Simulation summary

| Formula | Symmetry | System | Method | Remark | Result | measured |
|---|---|---|---|---|---|---|
| (11-20) ordered PbSe0.5Te0.5 surface | R-3m | t_film = 4.4 Å | r²SCAN | doubtful: it includes the strain energy of another functional's geometry | E_surf 0.22 J m-2 | - |
| InGaAs2 | R3m | neutral As vacancy (next to 1 Ga and 3 In), 32-atom cell | r²SCAN | - | calculated energy gap between occupied and unoccupied states 0.000 eV | - |
| (11-20) C2 Ta1 Ti1 surface | R-3m | t_film = 7.7 Å | GGA-PBE | doubtful: it includes the strain energy of another functional's geometry | E_surf 3.56 J m-2 | - |
| (001) Ag1 Al5 surface | P2/m | t_film = 6.9 Å | PBE+D3(BJ) | - | average DOS within approximately ±0.2 eV of the Fermi level 0.501 states/eV per atom | - |
| CdI2-type hafnium(IV) sulfide | - | 2D form, 1-layer slab | optB86b-vdW | - | ionization energy 6.47 eV | - |
| Al2 Fe1 Ir1 | Fm-3m | point defect Zn(Al), doped with 6.25% zinc | GGA-PBEsol | - | net μ_spin per cell 3.688 Bohr magnetons; largest local spin magnetic moment μ_spin 0.632 Bohr magnetons | - |
| GeSb2S2Te2 | R3m | - | PET-OMat-S (machine-learned potential) | doubtful: it includes the strain energy of another functional's geometry | ΔEf -0.15 eV atom⁻¹ | - |
| vacancy-ordered double perovskite cesium chlorostannate | - | - | CHGNet 0.3.0 (machine-learned potential) | - | volume per atom 35.1 Å3/atom | volume = 30.78 Å³/atom (diffraction) |
| Al6 Cu1 | C2/m | point defect Va(Al)^{0} (next to 11 Al and 1 Cu), in the copper-rich limit, using a cell of 28 atoms | GGA-PBE | - | energy of formation 0.58 eV | - |
| Ag1 Li1 O6 Ta2 | R3 | point defect Va(Ta)^{0} (site 2 of 2), 40-atom supercell | HSE | - | calculated maximum gap around the Fermi energy 2.257 eV; calculated energy gap between occupied and unoccupied states 0.000 eV; net μ_spin per cell 1 Bohr magnetons; largest local spin magnetic moment μ_spin 0.580 Bohr magnetons | - |
| C7 Ge1 Si8 | Pm | - | GGA-PBE | - | average DOS within approximately ±0.4 eV of the Fermi level 0.079 states/eV per atom | - |
| rhombohedral K2Sn2O3 | R-3m | - | LDA | - | calculated VBM–CBM gap 0.80 eV | - |
| Br3 O1 Sb1 | C2/m | point defect Sb(i)^{0}, 30-atom supercell | rev-vdW-DF2 | doubtful: the average over energy may be far from the value at the Fermi level itself, and can even change the other way | average DOS within approximately ±0.4 eV of the Fermi level 0.313 states/eV per atom | - |
| zinc aluminate spinel | - | - | LDA | - | ΔEf -3.17 eV atom⁻¹ | formation enthalpy = -2071 kJ/mol (298 K) |
| Br2 Cs1 I2 Rb3 | I4/mmm | - | PBEsol+D3(BJ) | - | ΔEf -1.90 eV atom⁻¹ | - |
| In6PAs5 | P3m1 | Se substituting for As (site 2 of 5), 1 in 20 | r²SCAN | doubtful | substitution energy -0.07 eV | - |
| Cu2 Ni1 Zn1 | P4/mmm | point defect Cu(Zn)^{0}, -1.6% biaxial (001) strain, 32-atom supercell, elemental reference states | RPBE | doubtful: it includes the strain energy of another functional's geometry | energy of formation 0.43 eV | - |
| La1 O8 Ta2 Y1 | P2 | point defect Sn(Ta) (site 2 of 2), substitution level 1/4 | LDA | - | a-axis length 5.172 Å; cell parameter along the b axis 5.513 Å; unit cell dimension c 5.342 Å; avg. dopant–NN distance (6 neighbors) 2.089 Å; volume change per atom 0.563 % | - |
| (110) zinc-blende aluminium arsenide surface | F-43m | t_film = 4.0 Å | HSEsol | - | ionization energy 6.21 eV | AlAs (F-43m): ionisation energy = 6 eV |
| Al2 As2 Ga2 P1 Sb1 | Fmm2 | point defect Va(P)^{0}, 32-atom cell, chemical potentials of the pure elements | r²SCAN | - | energy of formation 3.76 eV | - |
| (100) As2 Ba1 Co1 Ni1 surface | I-4m2 | t_film = 6.1 Å | GGA-PBEsol | - | work function Φ 3.17 eV | - |
| Al10 Cu1 Li1 O16 | P2/m | - | GGA-PBEsol | - | electron effective mass 0.38 m_e | - |
| In4S5Se | C2 | (100) surface, 14.6 Å film | GGA-PBE | - | ionization energy 5.96 eV | - |
| (11-20) Al1 Ga1 N1 P1 surface | P3m1 | t_film = 7.0 Å | LDA | doubtful: it includes the strain energy of another functional's geometry | E_surf 0.58 J m-2 | - |
| (110) zinc-blende gallium monoarsenide surface | - | t_film = 10.2 Å | HSE06@PBE | - | electron affinity χ 3.88 eV | electron affinity = 4.07 eV (single crystal, (110) face, photoelectric threshold minus gap) |
| Pd2TeS3 | P21 | (001) surface, 18.6 Å film | GGA-PBE | doubtful: the cells may differ in a second way, such as a distortion that only some of them made, so their differences needn't come from the stated change | work function Φ 4.73 eV | - |
| Hf3Ti2N5 | C2/m | O substituting for N (site 1 of 3), 1 in 15 | GGA-PBE | - | a-axis length 10.42 Å; cell parameter along the b axis 3.153 Å; unit cell dimension c 7.701 Å; avg. dopant–NN distance (6 neighbors) 2.308 Å; volume change per atom 0.205 % | - |
| Al3 As1 N1 P1 | P3m1 | point defect Te(P), substitution level 1/4 | LAK | - | calculated energy gap between occupied and unoccupied states 0.000 eV | - |
| Pt3 S2 Se4 | C2/m | - | r2SCAN+rVV10 | doubtful: it relaxed to a cell whose proportions differ from the given one's by over 8% | calculated maximum gap around the Fermi energy 0.548 eV; calculated energy gap between occupied and unoccupied states 0.548 eV | - |
| (100) Pb4 Se5 Sn1 surface | I4/mmm | t_film = 4.3 Å | GGA-PBE | - | ionization energy 4.55 eV | - |
| fcc aluminium | - | - | GGA-PBE | - | volume per atom 16.6 Å3/atom | volume = 16.60 Å³/atom (diffraction) |
| CuAlTi2O6 | R3 | neutral Al vacancy, 40-atom cell, from the pure elements | r²SCAN | doubtful: it includes the strain energy of another functional's geometry | energy of formation 6.37 eV | - |